Co2V2O5(SeO3)2 (P21/m): theory against experiment

### Volume
| source | value | notes |
|---|---|---|
| expt. | 13.02 Å³/atom | 292 K, diffraction |
| r²SCAN+U | 13.05 Å³/atom | calculated |